## Mg3ZnO4 [R-3m], uniaxial strain ∥ [1-100]: +0.8%
PET-MAD-S 1.6+D3(BJ) (machine-learned potential) results
volume: 9 Å³/atom

## Ga3NO3 [R-3m]
hybrid DFT (HSE06) results
calculated band gap: 3.4 eV

## MgCdZn2O4 [P-42m]
SevenNet-0 (machine-learned potential) results
bulk modulus: 116 GPa

## AgGa2SbSe2 [I-4m2]
PET-MAD-S 1.6 (machine-learned potential) results
elastic constant C44: 22.84 GPa
Poisson's ratio (Hill average): 0.329
longitudinal speed of sound in a polycrystal: 3.719 km/s
transverse speed of sound in a polycrystal: 1.877 km/s
elastic Debye temperature: 210.1 K

## NbW3Mo2C3 [P3m1]
DFT (r2SCAN) results
volume: 13 Å³/atom

## ZrTiS3Se [Cm]
HSE06+D3(BJ) results
calculated band gap: 0.5 eV

## Ag2GaBS4 [I-4]
DFT (LDA) results
bulk modulus: 96 GPa

## ZnS [P3m1], +5.4% shear strain between [0001] and [1-100]
DFT (LDA) results
calculated band gap: 1.8 eV
expt.: unstrained ZnS (zincblende, F-43m): band gap = 3.66 eV (300 K)

## B1 zinc(II) oxide
DFT (r2SCAN) results
volume: 10 Å³/atom
expt.: ZnO (P63mc): volume = 11.90 Å³/atom (293 K, diffraction)

## Sc2TiAl [Fm-3m]
SCAN+rVV10 results
density of states within about 0.2 eV of the Fermi level: 0.839 states/eV per atom
mean Fermi velocity: 2.947 10⁵ m/s
spin polarisation near the Fermi level: 5.25 %
largest spin moment on one atom: 1.691 μB

## Nb3V2Cr [Cmmm]
hybrid DFT (HSE06) results
calculated band gap: 0.0 eV

## CsRbSbF5 [Amm2], biaxially strained by -1.6% in the (100) plane
DFT (r2SCAN) results
longest distance from Rb to its first shell of neighbours: 3.535 Å
strain normal to the (100) plane: 1.388 %

## BaPbSSe [R3m]
hybrid DFT (HSE06) results
formation energy: -1.4 eV/atom

## TiFeNiAl [F-43m]
EAM (force field) results
lowest optical phonon at the zone centre (negative if imaginary): 190.0 cm⁻¹

## CoNi2Ga3 [P4/mmm], pressure: 4 GPa
r2SCAN+rVV10 results
density of states within about 0.2 eV of the Fermi level: 0.464 states/eV per atom

## MgCuZn2 [P4/mmm]
HLE17 results
density of states within about 0.2 eV of the Fermi level: 0.243 states/eV per atom
mean Fermi velocity: 11.98 10⁵ m/s

## RbYIn2F6 [R3]
HSE06+BSE results
binding energy of the lowest direct exciton: 0.758 eV
energy of the lowest bright exciton: 3.512 eV
refractive index at 589 nm with excitons: 1.966

## WCrB2 [Amm2]
hybrid DFT (HSE06) results
calculated band gap: 0.0 eV

## YCuTe2 [P2/m]
DFT (PBEsol) results
volume: 27 Å³/atom

## BVO4 [I4_1/amd]
DFT (PBEsol) results
bulk modulus: 274 GPa

## K2HgPbO4 [P2/m]
HISS+SOC results
calculated smallest direct gap: 2.213 eV
hole mass (harmonic mean over directions): 1.356 m_e

## Cu2CdGeS2Se2 [C2]
DFT (PBEsol) results
formation energy: -0.4 eV/atom

## InAl3As4 [P-43m], uniaxial strain ∥ [001]: +0.8%
DFT (r2SCAN) results
density: 4.252 g/cm³
mean distance to the nearest neighbour: 2.489 Å
shortest distance from Al to its first shell of neighbours: 2.471 Å
longest distance from Al to its first shell of neighbours: 2.472 Å
mean transverse strain: -0.261 %

## EuGe2-type calcium disilicide
hybrid DFT (HSE06) results
calculated band gap: 0.0 eV
expt.: CaSi2 (6-layer polytype, R-3m): band gap = 0 eV (metallic, no gap)

## Ni3PdSi8 [Pm-3m]
HSEsol results
calculated band gap: 0.0 eV

## Sr2HfO4 [Pbam], -1.5% biaxial strain in the (001) plane
DFT (r2SCAN) results
remark: without LO-TO splitting
highest zone-center phonon: 658 cm-1

## Sr2AsI [R-3m], uniaxial strain ∥ [1-100]: +1.5%
DFT (PBEsol) results
lowest optical phonon at the zone centre (negative if imaginary): 57.31 cm⁻¹

## Ag4BC [P4/mmm]
HISS results
remark: doubtful: it includes the strain energy of another functional's geometry
energy of mixing from Ag2B and Ag2C in the Fm-3m structure: -8.379 meV/atom

## CaAl2Ga2O7 [P-1]
DFT (r2SCAN) results
remark: doubtful
hole mass (harmonic mean over directions): 1.801 m_e

## strontium peroxide [C2/c]
DFT (PBEsol) results
lowest optical phonon at the zone centre (negative if imaginary): 106.7 cm⁻¹
mean lattice thermal conductivity at 300 K: 4.770 W/(m K)
mean lattice thermal conductivity at 300 K with a single isotope of each element: 4.779 W/(m K)

## MgCdSi2Sb3As [P1]
hybrid DFT (HSE06) results
density: 4.628 g/cm³
mean distance to the nearest neighbour: 2.525 Å
lattice constant a: 6.209 Å
lattice constant b: 6.284 Å
lattice constant c: 7.261 Å
mean distance from As to its 4 nearest neighbours: 2.521 Å

## bismuth niobate [Cmc2_1]
HISS results
lowest optical phonon at the zone centre (negative if imaginary): -110.6 cm⁻¹